In experiments on SiO2 (P42/mnm), the optical gap is 8.75 eV (single crystal, 290 K, optical absorption threshold). HSE predicts that alpha-quartz SiO2 has a calculated direct band gap of 8.012 eV.
Experiment gives In0.5Ga0.5N (alloy, wurtzite, P63mc) a band gap of 1.75 eV (film, 295 K, optical absorption). SCAN0 gives ordered In0.5Ga0.5N (P-4m2) (-2% biaxial strain in the (100) plane) a calculated direct band gap of 2.274 eV.
HSE12s+SOC predicts that CsRb2K2H5 (C2/m) has a calculated direct band gap of 3.788 eV.
HISS predicts that AlCoZnZr (F-43m) has a calculated direct band gap of 1.316 eV and a mh* (harmonic average over directions) of 0.693 m₀.
N12-SX predicts that ZnSr2As2 (P3m1) has a calculated direct band gap of 0.329 eV.
PBEsol0 gives ordered In0.6Al0.4P0.4Sb0.6 (R3m) (+3% biaxial strain in the (0001) plane) a calculated direct band gap of 0.953 eV, an energy difference ΔE with respect to the unstrained lattice of 19.55 meV/atom and an average in-plane stress (tensile positive) of 3.564 GPa.
GW (G₀W₀@r²SCAN) predicts that Al2MgSe4 (I-42m) (+1.5% biaxial strain in the (001) plane) has a calculated direct band gap of 3.749 eV.
HSE gives La2MgSiO6 (R-3) a calculated direct band gap of 5.616 eV and a mh* (harmonic average over directions) of 1.709 m₀.
CAM-B3LYP gives ordered Ga0.5Al0.5N (R-3m) a calculated direct band gap of 7.342 eV.
As measured, unstrained WS2 (3R, R3m) has a smallest direct gap of 2.06 eV (77 K, A exciton transition energy, exciton binding not added). HSE06+D3 predicts that 3R-WS2 (R3m) (-1.6% uniaxial strain along [1-100]) has a calculated direct band gap of 2.539 eV, an energy difference ΔE with respect to the unstrained lattice of 3.635 meV/atom and a stress along the uniaxial loading direction (positive for tension) of -4.205 GPa.
r²SCAN gives TaTl2KO4 (Cm) (-1.5% biaxial strain in the (001) plane, other dimensions held) a calculated direct band gap of 3.505 eV.
MN15-L predicts that ordered LiMg0.5Cd0.5As (P-4m2) (on the lattice of Li2MgCdP2) has a calculated direct band gap of 1.560 eV.
As measured, unstrained GaN (sphalerite, F-43m) has a band gap of 3.27 eV. HSE predicts that zinc-blende GaN (-3% uniaxial strain along [111]) has a calculated direct band gap of 2.959 eV.
HSEsol predicts that HfBa6O8 (Fm-3m) (at 4 GPa) has a calculated direct band gap of 3.834 eV.
HSE predicts that Ga4CdAs4Te (R3m) has a calculated direct band gap of 0.457 eV.
LDA (VWN) predicts that half-Heusler SnPdHf (+2.4% biaxial strain in the (111) plane) has a calculated direct band gap of 1.074 eV.